Within PBE+D4, Ga<sub>3</sub>InC<sub>6</sub>N<sub>12</sub> in R3 is found to have a hole effective mass (harmonic mean over directions) of 1.787 m_0.
The (010) surface of ScCu2AlO4 in C2/m (4.5 Å film) was studied in DFT-LDA (remark: doubtful: it includes the strain energy of another functional's geometry), where its surface energy γ equals 1.41 J/m^2.
In experiments on TiB2 (P6/mmm), the work function is 3.88 eV (thermionic constant term, thermionic emission). AlB2-type TiB<sub>2</sub>(11-20) surface (t<sub>film</sub> = 10.6 Å) was studied in DFT-LDA, where its vacuum work function equals 4.79 eV.
SnSi<sub>2</sub>Ge<sub>3</sub> in P3m1 was studied in DFT (PBEsol), where its cell length a equals 4.066 Å and its unit-cell edge length c equals 9.952 Å.
ScLuY<sub>2</sub>O<sub>6</sub> in R3 was studied in DFT (PBE), where its v<sub>t</sub> (polycrystal) equals 3.413 km/s and its Debye temperature Θ<sub>D</sub> from the average sound velocity equals 474.7 K.
Within RPBE, a substitutional N dopant (NC) in a sheet of C (substituted fraction x = 1/32) is found to have a vacuum work function of 3.56 eV.
Within HSE06@PBE, Si<sub>2</sub>Se<sub>3</sub>S in C2 is found to have a theoretical energy gap of 3.26 eV.
Si<sub>2</sub>GeO<sub>6</sub> in C2 was studied in MACE-MPA-0 (machine-learned potential), where its volume equals 13.6 Å³/atom.
Within DFT (PBE), Ga<sub>2</sub>TeS in Pmn2<sub>1</sub> (remark: doubtful) is found to have an average ε<sub>∞</sub> of 9.337 and a mean long-wavelength refractive index of 3.056.
VSnS3Se in Cm was studied in PBE+D3(BJ), where its density of electronic states g(E) within roughly 0.2 eV on either side of the Fermi level equals 0.489 states/eV per atom, its spin polarization near the Fermi level equals 51.94 % and its maximum local spin moment equals 0.828 Bohr magnetons.
A Ta dopant on a Nb site (TaNb) in Pt<sub>2</sub>NbSi<sub>3</sub> in Pmc2<sub>1</sub> (substituted fraction x = 1/4) was studied in r2SCAN+SOC, where its density of electronic states g(E) within roughly 0.4 eV on either side of the Fermi level equals 0.288 states/eV per atom.
SnSi<sub>5</sub> in Imm2 was studied in r2SCAN meta-GGA, where its volume equals 22.2 Å³/atom.
Within DFT (PBE), a free-standing 2D crystal of BiSbSe<sub>2</sub>Te in R3m (3 layers thick) is found to have an electron affinity (EA) of 4.77 eV.
MgSiSb<sub>2</sub>(010) surface in Pna2<sub>1</sub> (t<sub>film</sub> = 4.5 Å) was studied in PBE+D3(BJ), where its electron affinity (EA) equals 4.04 eV.
Within r2SCAN meta-GGA, Hf<sub>3</sub>CN<sub>2</sub>(100) surface in C2/m (t<sub>film</sub> = 4.9 Å) is found to have a density of electronic states g(E) within roughly 0.2 eV on either side of the Fermi level of 0.586 states/eV per atom.
Experiment gives Zn3MgO4 (alloy, P63mc) a band gap of 3.83 eV (film, optical absorption). Zn<sub>3</sub>MgO<sub>4</sub>(010) surface in Amm2 (t<sub>film</sub> = 11.9 Å) was studied in HSE06@PBE, where its theoretical energy gap equals 0.20 eV.